At the r2SCAN level, the MgZn4Te5(11-20) surface (P3m1) shows an ionization potential of 5.59 eV. At the r2SCAN level, the alpha-BaCu2Se2(210) surface shows an ionization potential of 4.07 eV. According to r2SCAN, the CaPb3Se4(201) surface (Cmmm) has an ionization potential of 4.62 eV. According to r²SCAN+rVV10, the (100) surface plane of arsenic selenide (As2Se3) (C2/m) has an ionization potential of 5.29 eV. According to r²SCAN+rVV10, the Tl3ScSe3(001) surface (P21/m) has an ionization potential of 4.19 eV. According to r²SCAN+rVV10, the LiGeNbO5(001) surface (Pnma) has an ionization potential of 6.80 eV. At the r2SCAN level, the Ba2BiNbO6(11-20) surface (R-3) shows an ionization potential of 5.64 eV. At the r2SCAN level, the (221) surface of Sc2Ti2O7 (C2/c) shows an ionization potential of 6.89 eV. According to r2SCAN, the HgZnO2(01-12) surface (R-3m) has an ionization potential of 5.34 eV. According to r2SCAN, the (001) surface of Mg2OS (Pmmn) has an ionization potential of 5.45 eV. At the r2SCAN level, the ScInS3(001) surface (I41/amd) shows an ionization potential of 6.08 eV. At the r2SCAN level, the In2Ti2O7(111) surface (C2/m) shows an ionization potential of 7.09 eV. According to r2SCAN, the (100) surface of BaSrPb2O6 (Pmc21) has an ionization potential of 4.54 eV. According to r²SCAN+rVV10, the MgCd4Se5(210) surface (I-4) has an ionization potential of 6.08 eV. According to r2SCAN, the βII-lithium iron silicate(010) surface has an ionization potential of 2.90 eV. In experiments on SrTiO3 (cubic perovskite, Pm-3m), the ionisation energy is 7.5 eV ((001) face, photoelectron spectroscopy). At the r²SCAN+U level, the (100) surface of tetragonal SrTiO3 (I4/mcm) shows an ionization potential of 6.47 eV.